First-principles data

SCAN run on thallium gallium telluride (I4/mcm, tetragonal) finished: formation energy = -0.37 eV per atom
r2SCAN+D4 run on K2FeGe3Se8 (P21) finished: volume = 28.6 Å³ per atom [experiment: volume 28.22 Å³/atom (153 K, diffraction)]
optB86b-vdW run on spinel iron chromium sulfide (Fd-3m, cubic) finished: spin moment of Fe = 2.86 μB, spin moment of Cr = 2.52 μB [experiment: ordered moment 4.2 μB (for Fe, at 4.2 K, by neutron diffraction, on a powder), ordered moment 2.64 μB (cubic spinel, for Cr, 4 K, neutron powder diffraction)]
optB86b-vdW run on lithium fluoride (Fm-3m, cubic) (remark: without LO-TO splitting) finished: highest zone-center phonon frequency = 306 cm⁻¹ [experiment: highest zone-centre phonon 305.2 cm⁻¹]
LDA run on cubic cadmium indium sulfide finished: theoretical band gap = 1.18 eV [experiment: band gap 2.28 eV (spinel, 300 K, indirect, allowed, optical)]
r2SCAN+rVV10 run on barium manganese fluoride (Cmc2_1, orthorhombic) finished: elastic constant C33 = 66.6 GPa, elastic constant C44 = 20.9 GPa, elastic constant C66 = 24.8 GPa
revPBE+D3 run on MAX-phase Ti2AlN finished: isotropic shear modulus = 136 GPa, isotropic Young's modulus = 325 GPa, isotropic Poisson's ratio = 0.190, elastic constant C11 = 348 GPa, elastic constant C12 = 75.9 GPa, elastic constant C13 = 99.8 GPa [experiment: shear modulus 120 GPa (211 MAX phase), Young's modulus 286 GPa (MAX phase, hexagonal), Poisson's ratio 0.18 (MAX phase, hexagonal)]
LDA run on rock salt sodium bromide finished: TO phonon at Γ = 153 cm⁻¹ [experiment: zone-centre TO phonon 134 cm⁻¹ (infrared reflectivity oscillator fit)]
PBEsol run on antifluorite potassium sulfide finished: volume = 32.9 Å³ per atom [experiment: volume 33.65 Å³/atom (diffraction)]
G0W0 from PBE run on cotunnite (lead chloride), cell and ions relaxed in r2SCAN+rVV10 finished: theoretical band gap = 5.35 eV [experiment: band gap 4.88 eV (orthorhombic, 298 K)]
BLYP run on malayaite (CaSnSiO5) finished: isotropic shear modulus = 52.7 GPa, isotropic Young's modulus = 135 GPa, isotropic Poisson's ratio = 0.280, elastic constant C11 = 136 GPa, elastic constant C12 = 62.5 GPa, elastic constant C13 = 52.3 GPa
AM05 run on pentavanadium trisilicide (I4/mcm, tetragonal) finished: lattice constant a = 9.302 Å, lattice constant c = 4.669 Å [experiment: a = 9.429, c = 4.756 Å (diffraction)]
HSE06 run on CsPbI2Br (Pnma, orthorhombic) finished: theoretical band gap = 2.42 eV
PBE0 run on gadolinium gallium garnet (Ia-3d, cubic) finished: bulk modulus = 172 GPa [experiment: bulk modulus 169 GPa (X-ray diffraction in a diamond-anvil cell to 10.2 GPa)]
PBEsol run on AlB2-type ZrB2 (P6/mmm) finished: formation energy = -1.08 eV per atom [experiment: formation enthalpy -326.8 kJ/mol (298 K, fluorine bomb calorimetry)]
r2SCAN0 run on Sr2Si5N8 (Pmn2_1, orthorhombic) finished: volume = 12.0 Å³ per atom
r2SCAN+rVV10 run on CaCuP2O7 (P21/c) finished: formation energy = -2.46 eV per atom
PBEsol run on K3CdB5O10 (P2_1/c, monoclinic) (remark: it relaxed far from the starting structure) finished: formation energy = -2.28 eV per atom
OFR2 run on Td-tungsten ditelluride (remark: the same as without the splitting, since it is a metal in OFR2) finished: highest phonon at Γ with LO-TO splitting = 238 cm⁻¹
r2SCAN0 run on rock salt lead sulfide finished: bulk modulus = 61 GPa [experiment: bulk modulus 52.8 GPa]
r2SCAN+rVV10 run on rock salt uranium monoxide finished: volume = 14.3 Å³ per atom [experiment: volume 14.89 Å³/atom (diffraction)]
TASK run on Tl4Ta2S11 (P-1, triclinic), cell and ions relaxed in r2SCAN+rVV10 finished: theoretical least direct gap = 2.02 eV
PBE+D3 run on Cs2ZnSn3Se8 (P2_12_12_1, orthorhombic) finished: volume = 32.2 Å³ per atom [experiment: volume 32.44 Å³/atom (293 K, diffraction)]
PBE+D3 run on ErCl3 (C2/m) finished: lattice constant a = 6.776 Å, lattice constant b = 11.691 Å, lattice constant c = 6.378 Å, cell angle β = 110.62 degrees
PBEsol run on Ba9SrTi10O30 (P4) finished: electronic permittivity = 6.21
optB86b-vdW run on monoclinic zinc tungstate finished: theoretical least direct gap = 2.88 eV
revTPSS run on AuCu3-type YbIn3 finished: lattice constant a = 4.535 Å [experiment: a = 4.616 Å (diffraction)]
G0W0 from r2SCAN, plus r2SCAN's shift by spin-orbit coupling run on NaCl-type strontium sulfide, cell and ions relaxed in r2SCAN+rVV10 finished: theoretical band gap = 4.35 eV [experiment: band gap 4.1 eV]
HSEsol run on barite-type lead sulfate finished: formation energy = -1.56 eV per atom [experiment: formation enthalpy -920 kJ/mol (anglesite, 298 K)]
RPBE run on K3Nb2AsSe11 (Cc, monoclinic) (remark: it relaxed far from the starting structure) finished: lattice constant a = 15.733 Å, lattice constant b = 14.088 Å, lattice constant c = 10.509 Å, cell angle β = 97.85 degrees
PBE run on HfRh (Pm-3m, cubic) finished: formation energy = -0.83 eV per atom [experiment: formation enthalpy -192 kJ/mol, or -0.996 eV per atom (give or take 0.023)]
r2SCAN+rVV10 run on copper aluminate spinel finished: volume = 9.3 Å³ per atom [experiment: volume 9.40 Å³/atom (diffraction)]